{"compound": "matlockite-type BaFCl", "space_group": "P4/nmm", "system": "at 3 GPa", "method": "r²SCAN+D4", "mean atomic volume [Å3/atom]": 21.9, "measured": "BaFCl (P4/nmm) at ambient pressure: volume 23.56 Å³/atom (diffraction)"}
{"compound": "ordered In₀.₇₅Ga₀.₂₅Se₀.₇₅S₀.₂₅", "space_group": "P3m1, no. 156", "system": "biaxially strained by +2.4% in the (0001) plane, cell otherwise fixed", "method": "PBE+D3(BJ)", "average distance from each atom to its closest neighbor [Å]": 2.612, "d_min(S–first shell) [Å]": 2.569, "distance from S to its farthest first-shell neighbor [Å]": 2.569}
{"compound": "ordered Mg₀.₅Zn₀.₅Sc₂Se₄", "space_group": "F-43m, no. 216", "system": "biaxial ε∥ = -2%, (001) plane", "method": "DFT-PBEsol", "crystallographic density Dx [g/cm³]": 4.564, "average distance from each atom to its closest neighbor [Å]": 2.533, "d_min(Zn–first shell) [Å]": 2.454, "distance from Zn to its farthest first-shell neighbor [Å]": 2.454, "lattice strain Δd/d0 of the (001) planes [%]": 2.500}
{"compound": "fluorite-type CoSi₂", "space_group": "Fm-3m, no. 225", "method": "optB88-vdW", "remark": "without LO-TO splitting", "top zone-centre optical mode [cm^-1]": 314}
{"compound": "Ba₂ZrSnO₆", "space_group": "Fm-3m, no. 225", "method": "DFT-PBEsol", "me* [mₑ]": 0.46}
{"compound": "Pb₃S₂Se", "space_group": "Immm, no. 71", "system": "+0.75% uniaxial deformation along [100]", "method": "DFT-PBEsol", "remark": "without LO-TO splitting", "top zone-centre optical mode [cm^-1]": 202}
{"compound": "LaAlO3", "space_group": "I4/mcm", "system": "+2% uniaxial strain along [001]", "method": "PET-MAD-S 1.6 (machine-learned potential)", "elastic strain energy [meV atom⁻¹]": 3.129, "uniaxial normal stress (compression negative) [GPa]": 4.562}
{"compound": "SnCuO₂", "space_group": "P4mm, no. 99", "method": "MACE-MPA-0 (machine-learned potential)", "remark": "doubtful: it includes the strain energy of another functional's geometry", "E_form [eV atom⁻¹]": -0.95}
{"compound": "RbNi₂As₂", "space_group": "I4/mmm, no. 139", "method": "SevenNet-0 (machine-learned potential)", "remark": "doubtful: it relaxed to a cell whose proportions differ from the given one's by over 8%; without LO-TO splitting", "top zone-centre optical mode [cm^-1]": 250}
{"compound": "A-type La₂O₃", "system": "biaxial ε∥ = +0.5%, (0001) plane", "method": "SevenNet-0 (machine-learned potential)", "mean atomic volume [Å3/atom]": 16.7, "measured": "unstrained La2O3 (Ia-3): volume 18.62 Å³/atom (diffraction)"}
{"compound": "CoHf₂", "space_group": "Fm-3m, no. 225", "method": "DFT-PBE", "E_form [eV atom⁻¹]": -0.10}
{"compound": "InBiCr₂O₆", "space_group": "R3, no. 146", "method": "DFT-PBE", "me* [mₑ]": 2.20}